DFT results

PBEsol run on GaZn2SbSO5 [P1] finished: polycrystalline transverse sound velocity = 2.939 km s⁻¹, ΘD (elastic) = 425.3 K
LDA run on alpha-elemental tin, under 0.5 GPa finished: volume per atom = 33.3 A^3/atom [measured: Sn (Fd-3m) at ambient pressure: volume 34.19 Å³/atom (diffraction)]
HISS run on orthorhombic BaMgZnGa2 [F222, No. 22] finished: electronic DOS in a window of about ±0.4 eV centered on the Fermi energy = 0.409 states/eV per atom
PBEsol run on tetragonal LaPt2Cu2 [P4/mmm, No. 123] (remark: without LO-TO splitting) finished: top zone-centre optical mode = 248 1/cm
HSE06 run on hexagonal Sn2PbSi [P-6m2, No. 187], -1% [0001] uniaxial strain finished: electronic DOS in a window of about ±0.2 eV centered on the Fermi energy = 0.132 states/eV per atom, E_strain = 0.941 meV/atom, tension-positive uniaxial stress = -0.952 GPa
PBEsol run on orthorhombic VRuPtAu [Pmmm, No. 47], under biaxial strain of +3% in the (100) plane finished: lowest zone-center optical phonon frequency (negative if imaginary) = -69.28 1/cm
HSE06 run on Ca2AuAg [P4/mmm] (remark: without LO-TO splitting) finished: top zone-centre optical mode = 187 1/cm
BEEF-vdW run on 3R-niobium(IV) selenide, under biaxial strain of -1% in the (0001) plane finished: lowest zone-center optical phonon frequency (negative if imaginary) = 125.6 1/cm
HISS run on tetragonal Y6Co4NiPd [I4/mmm, No. 139], +2.4% [100] uniaxial strain finished: volume per atom = 21.3 A^3/atom
HSE06 run on Li2CdSnBr6 [R3], +1.5% biaxial strain in the (10-10) plane finished: computed minimum direct band gap = 3.486 eV, E_strain = 1.418 meV/atom, direction-averaged in-plane stress σip (positive for tension) = 0.535 GPa
PBEsol run on hexagonal In2C [P6_3/mmc, No. 194] finished: computed bandgap energy = 0.00 eV
HISS run on orthorhombic Pb2Ge3SeTe4 [Imm2, No. 44] finished: me* = 0.19 m_e
MS0 run on cubic MgAuIn [F-43m, No. 216] finished: E_f = -0.53 eV per atom
RPA@r2SCAN run on orthorhombic GeTiO4 [Cmmm, No. 65] finished: E_f = -2.52 eV per atom
WC run on Au2CrO2 [P-3m1], +0.5% biaxial strain in the (0001) plane (remark: doubtful) finished: electronic DOS in a window of about ±0.2 eV centered on the Fermi energy = 0.466 states/eV per atom
r2SCAN run on cubic LuAl [Pm-3m, No. 221], +0.8% [001] uniaxial strain finished: electronic DOS in a window of about ±0.2 eV centered on the Fermi energy = 0.369 states/eV per atom, ⟨vF⟩ = 6.917 10⁵ m/s, E_strain = 0.197 meV/atom, tension-positive uniaxial stress = 0.316 GPa
PET-OMat-S+D3(BJ) (machine-learned potential) run on hexagonal zirconium disulphide [P6_3mc, No. 186], +2% [11-20] uniaxial strain finished: lowest zone-center optical phonon frequency (negative if imaginary) = 29.27 1/cm
r2SCAN+D3(BJ)-ATM run on rhombohedral KScS2 [R-3m, No. 166] finished: E_f = -2.13 eV per atom
r2SCAN run on cubic titanous fluoride finished: lattice parameter along the a axis = 3.911 angstrom, density = 2.910 g/cm³, average nearest-neighbor distance = 1.956 angstrom [measured: TiF3 (R-3c): density 3 g/cm³ (powder)]
r2SCAN run on monoclinic ordered CdS0.25Se0.75 [Pm, No. 6], under biaxial strain of +0.8% in the (001) plane finished: lowest zone-center optical phonon frequency (negative if imaginary) = 35.50 1/cm
PBEsol run on rhombohedral ordered Cd0.75Zn0.25Se0.25Te0.75 [R3m, No. 160], (10-10) biaxial strain, ε∥ = -2.25%, ε⊥ = 0 (remark: without LO-TO splitting) finished: top zone-centre optical mode = 225 1/cm
HSE06 run on tetragonal CsRbGeBr4 [I4mm, No. 107] finished: computed bandgap energy = 1.81 eV
r2SCAN run on orthorhombic ordered Al0.75In0.25P0.25As0.25Sb0.5 [Amm2, No. 38], lattice parameters set to Al3GaPAsSb2 values finished: lowest zone-center optical phonon frequency (negative if imaginary) = 50.09 1/cm
LDA run on tetragonal ordered Si0.125Ge0.875 [P-4m2, No. 115], -2% [110] uniaxial strain finished: lowest zone-center optical phonon frequency (negative if imaginary) = 67.23 1/cm
SevenNet-0 (machine-learned potential) run on orthorhombic TiV2RuN2 [Imm2, No. 44] finished: bulk modulus K = 182 GPa
r2SCAN run on tetragonal Ba2AgCu [P4/mmm, No. 123] (remark: doubtful) finished: ⟨vF⟩ = 4.010 10⁵ m/s
HSE06 run on monoclinic ordered BiAl0.5Ga0.5O3 [Cm, No. 8] (remark: doubtful: the cell and its end members may not have kept one structure) finished: alloy formation enthalpy from the Cm parent compounds BiGaO3 and BiAlO3 = 3.510 meV/atom
r2SCAN run on Ca2InPN4 [Pmn21] (remark: doubtful) finished: mean electronic dielectric constant ε∞ = 5.243, isotropically averaged refractive index n(λ → ∞) = 2.290
HSE06 run on trigonal CsRb2Br3 [P-3m1, No. 164] finished: volume per atom = 44.7 A^3/atom
PBEsol run on tetragonal YScGa2N4 [P4/mmm, No. 123], lattice parameters set to YScIn2N4 values (remark: without LO-TO splitting) finished: top zone-centre optical mode = 504 1/cm
PET-OMAD-S (machine-learned potential) run on trigonal MgPb3Sn2S6 [P3m1, No. 156] finished: bulk modulus K = 58 GPa
HSE06 run on tetragonal IrNiSi [P4_2/mmc, No. 131] finished: lowest zone-center optical phonon frequency (negative if imaginary) = 128.9 1/cm